How well do first-principles methods describe Fe2TiO5 (C2/c)?

### Volume
| source | value | notes |
|---|---|---|
| r2SCAN | 10.36 Å³/atom | calculated |
| r2SCAN+U | 10.49 Å³/atom | calculated |
| HSE06 | 10.37 Å³/atom | calculated |
| PBE+U | 10.76 Å³/atom | calculated |
| measured | 10.43 Å³/atom | diffraction |

### Density
| source | value | notes |
|---|---|---|
| r2SCAN | 4.8 g/cm³ | calculated |
| HSE06 | 4.79 g/cm³ | calculated |
| PBE+U | 4.62 g/cm³ | calculated |
| r2SCAN+U | 4.74 g/cm³ | calculated |
| measured | 4.81 g/cm³ | monoclinic, V3O5 type, single crystal, directly measured density, not X-ray |